PBE gives hexagonal Al1 Mn1 Ni1 [P6_3/mmc] a cell volume per atom of 12.7 Å³ per atom. PET-MAD-S 1.6 (machine-learned potential) gives orthorhombic Al1 As1 Au1 P1 Pt10 [Pmm2] a formation energy per atom of -0.38 eV per atom. PBE0@PBE gives a (001)-oriented pyrite-type ruthenium ditelluride surface (slab thickness = 12.9 Å) an electron affinity (EA) of 4.24 eV. r2SCAN predicts that C14 HfAl2 [P63/mmc] has an a of 5.222 Å, a lattice parameter c of 8.652 Å, a density ρ of 7.557 g/cm3, a mean nearest-neighbor separation of 2.738 Å and a shortest nearest-neighbor distance of 2.548 Å. In the lab, HfAl2 (P63/mmc) shows a = 5.244 Å (MgZn2 type (C14)) and a density of 7.532 g/cm³ (X-ray). PBE gives a (100)-oriented tetragonal bismuth oxyselenide surface [I4/mmm] (slab thickness = 5.8 Å) a work function Φ of 4.41 eV. r2SCAN predicts that a (11-20)-oriented CuPt-ordered GaP0.5As0.5 surface (slab thickness = 7.8 Å) (remark: doubtful: it includes the strain energy of another functional's geometry) has a specific surface energy of 0.79 J m-2. PET-OMAD-S (machine-learned potential) gives La3In4Ge [I4/mcm] a cell volume per atom of 27.3 Å³ per atom. PET-OMAD-S (machine-learned potential) predicts that Pt8Si3Ge [P4/mmm] (remark: doubtful) has an enthalpy of mixing ΔH_mix from the I4/mmm end members Pt2Si and Pt2Ge of 5.108 meV per atom. PET-OMat-S (machine-learned potential) predicts that rhombohedral C3 Nb1 Ta3 [R3m] has an elastic stiffness coefficient c44 of 66.12 GPa and a Poisson's ratio (Hill) of 0.323. rev-vdW-DF2 predicts that monoclinic Hf2 Se6 Ti1 [C2/m] has a computed electronic band gap of 0.00 eV. LDA predicts that a (010)-oriented monoclinic ordered Hf0.5Zr0.5O2 surface [P2_1/m] (slab thickness = 7.2 Å) has a computed minimum direct band gap of 3.558 eV. PBE gives a (010)-oriented C54 titanium digermanide surface (slab thickness = 10.8 Å) a mean nearest-neighbor separation of 2.626 Å, a film thickness t from the outermost nuclear positions of 9.905 Å and a shortest nearest-neighbor distance of 2.576 Å. r2SCAN gives the (110) surface of L10 NiFe [P4/mmm] (3.5 Å film) a net magnetic moment μ of 1.91 μ_B/atom. r2SCAN gives neutral Ge_Si in monoclinic Ge1 N2 O1 Si1 [Cc] (30-atom simulation cell, with respect to the elemental phases) (remark: doubtful: it includes the strain energy of another functional's geometry) a formation energy E_f of 3.07 eV. PBE gives a two-dimensional (2D) nanosheet of Ge1 Sb6 Se6 Sn2 Te6 (remark: doubtful: the cell and its end members may not have kept one structure) an E_mix (reference: GeSb2Se2Te2 and SnSb2Se2Te2 sheets of the same type) of -1.472 meV per atom. PBE gives the (001) surface of SnS2 [Fd-3m] (5.3 Å film) an electron affinity (EA) of 4.78 eV. Measurements on SnS2 (2H polytype, hexagonal layered, P-3m1) find an electron affinity of 4.16 eV (single crystal, (001) face, 300 K, IPES and XPS secondary electron cut-off).